First-principles data

According to PET-MAD-S 1.6 (machine-learned potential), Ta2VMo2 (R-3m) has a lowest optical phonon at the zone centre (negative if imaginary) of 124.0 cm⁻¹.
At the r2SCAN level, YCoC2 (Amm2) shows a density of 5.980 g/cm³, a mean distance to the nearest neighbour of 1.827 Å, a lattice constant a of 3.582 Å, a lattice constant b of 4.473 Å, a lattice constant c of 5.957 Å and a mean distance from the Co site to its 4 nearest neighbours of 1.943 Å. Experiment gives it a = 3.54, b = 4.52, c = 6.03 Å (on the paper's own axes).
According to r2SCANh+SOC, In2Al3P5 (R3m) (at the lattice parameters of In2Al3As5) has a computed band gap of 2.0 eV.
At the PBEsol level, InAlP2 (I-42d) shows a mean electronic relative permittivity of 9.515 and a long-wavelength refractive index (mean over directions) of 3.085. When InAlP2 (alloy, F-43m) is measured, the refractive index is 2.9251 (film, at 1735.21 nm, spectroscopic ellipsometry at 1.735 µm).
According to r2SCAN+D3(BJ), ZrReS4 (Cm) has an energy of formation of -1.2 eV/atom.
At the HISS level, Co3PdC (Pm-3m) shows a computed band gap of 0.0 eV.
At the HSE06+BSE level, CsYHgF6 (P312) (-1% [0001] uniaxial strain) shows a binding energy of the lowest direct exciton of 2.268 eV, an energy of the lowest bright exciton of 3.836 eV and a refractive index at 589 nm with excitons of 1.549.
At the PBEsol level, SrHfO3 (R3c) (at the lattice parameters of CaHfO3) shows a mean distance to the nearest neighbour of 2.116 Å and a mean distance from the Sr site to its 6 nearest neighbours of 2.652 Å.
At the r2SCAN level, InGaAl4P6 (P3m1) ((0001)-plane biaxial strain: -2%) shows a static permittivity of 10.
At the AFQMC level, SrMgSe4 (I222) shows a cohesive energy of 3.483 eV/atom.
At the PBEsol level, La2BiAs (R-3m) shows a volume of 32 Å³/atom.
According to SOGGA, Ag3GeS4 (I-42m) has an energy of formation of -0.2 eV/atom.
At the r2SCAN level, TaW2 (Cmmm) shows an electron-phonon coupling constant λ of 0.185 and an electrons' mean free path at 300 K of 23.33 nm.
At the PBEsol level, Ga2NAs (P-4m2) shows a volume of 16 Å³/atom.
According to PET-OMAD-S (machine-learned potential), NaLaLiInCl6 (R3) has an energy of formation of -1.7 eV/atom.
At the HSE06 level, Zn2TiGeO6 (R3) shows a computed smallest direct gap of 4.777 eV.
At the r2SCAN level, Ta3Cr (P4/mmm) shows a shear modulus (Hill average) of 55.33 GPa, a Young's modulus (Hill average) of 152.6 GPa, an elastic constant C11 of 274.2 GPa, an elastic constant C12 of 193.7 GPa, an elastic constant C13 of 164.8 GPa and an elastic constant C33 of 300.5 GPa.
According to HSE06, TlPbI3 (R-3) (remark: without LO-TO splitting) has a top optical phonon of 95 cm-1.
At the optB88-vdW level, TiSnPtS6 (P3m1) ([1-100]–[11-20] shear strain: +3.6%) (remark: doubtful: the cells may differ in a second way, such as a distortion that only some of them made, so their differences needn't come from the stated change) shows a computed band gap of 0.2 eV.
According to mBEEF, SrCa2As2 (P-3m1) (+2.4% biaxial strain in the (0001) plane) has a volume of 32 Å³/atom.
According to HSE06, MnRh2Ga (Fm-3m) (-1.5% [001] uniaxial strain) has a net moment of 1.2 μB/atom.
At the PBEsol+DMFT level, MnNiO2 (Cmmm) shows a largest lasting moment of a d shell in the paramagnet of 4.791 μB and a largest instantaneous moment of a d shell of 4.811 μB.
At the PBEsol level, Ta3MoAl2C2 (P3m1) shows a bulk modulus of 203 GPa.
At the LDA level, MgVGe (P4/nmm) shows a density of states within about 0.2 eV of the Fermi level of 0.509 states/eV per atom.
At the HSE06 level, VTaP2 (P-3m1) (on the lattice of VWP2) (remark: without LO-TO splitting) shows a top optical phonon of 457 cm-1.
According to MACE-MPA-0 (machine-learned potential), MgCdZnO3 (P-3m1) has a volume of 11 Å³/atom.
At the LAK level, Sc2TiNbGe2 (P-4m2) shows an energy of formation of -0.7 eV/atom.
At the PBEsol+D3(BJ) level, NaBC (P-6m2) shows a computed band gap of 0.4 eV.
At the LDA level, AlVO4 (F-43m) shows a shear modulus (Hill average) of 22.31 GPa, a Young's modulus (Hill average) of 62.36 GPa, an elastic constant C11 of 119.9 GPa, an elastic constant C12 of 92.33 GPa and an elastic constant C44 of 30.81 GPa.
At the PBEsol level, Na3InP2O8 (C2/m) shows a hole mass (harmonic mean over directions) of 2.068 m_e, a shear modulus (Hill average) of 41.24 GPa, a Young's modulus (Hill average) of 104.7 GPa, a Poisson's ratio (Hill average) of 0.269 and a longitudinal speed of sound in a polycrystal of 5.928 km/s.
At the HSE06 level, In2Al3Sb5 (I-4m2) (at 1 GPa) shows a computed band gap of 1.5 eV.
According to r2SCAN, TiNiSi4 (R-3m) has an energy of formation of -0.3 eV/atom.